DFT results

Task: estimate the DFT (r2SCAN) result for Cu3GeTa2NbO11 (space group C2/c).
Answer: formation energy -2.16 eV/atom

Q: What does DFT (r2SCAN) give for Sc3ZrAu4 (space group Im-3m)?
A: The bulk modulus is 122 GPa.

As measured, LaNbO6Te (P-1) has a volume of 14.45 Å³/atom (diffraction).
Q: What does hybrid DFT (HSE06) give for LaNbO6Te (space group P-1)?
A: The volume is 14.5 Å³/atom.

Q: What does Boltzmann equation in PET-OMat, on a structure that the potential relaxed and DFT didn't give for CsLiO12Si4V2 (space group C2/m) (temperature: 300) (remark: without scattering by spins)?
A: The lattice thermal conductivity along b at 300 K by the Boltzmann equation in a learned potential is 11.18 W/(m K) and the lattice thermal conductivity along c at 300 K by the Boltzmann equation in a learned potential is 1.15 W/(m K).

Task: estimate the r2SCAN+rVV10, without spin-orbit coupling, over all directions result for Zn3In2F8 (space group C2/m).
Answer: mean electron effective mass 0.76 m_e

Q: What does DFT (r2SCAN) give for Al4B4MoW3 (space group Pmm2)?
A: The net magnetic moment is 0.00 μB/atom.

Q: What does r2SCAN, of the electrons alone, at long wavelengths give for Ge3LiN4 (space group Pbca)?
A: The refractive index is 2.264 and the birefringence is 0.081.

Task: estimate the hybrid DFT (HSE06) result for RuSi2 (space group Cmce).
Answer: computed band gap 1.12 eV

Q: What does PBE0 give for Cs3O4Ta (space group P63mc)?
A: The net magnetic moment is 0.00 μB/atom.

Q: What does hybrid DFT (HSE06) give for CaHf2O5 (space group P21/c) (no spin)?
A: The volume is 11.3 Å³/atom.

Task: estimate the BSE on r2SCAN result for CN4Si2 (space group Cmc21).
Answer: linear dichroism of the C K edge 21.00 Mb and depth of the C K edge's first peak under the conduction band by the Bethe-Salpeter equation 4.4 eV

Q: What does r2SCAN+rVV10 give for a (11-20)-oriented surface of GeMn3O14Tb4 (space group R-3m) (remark: 4f levels left out)?
A: The ionization energy is 5.05 eV.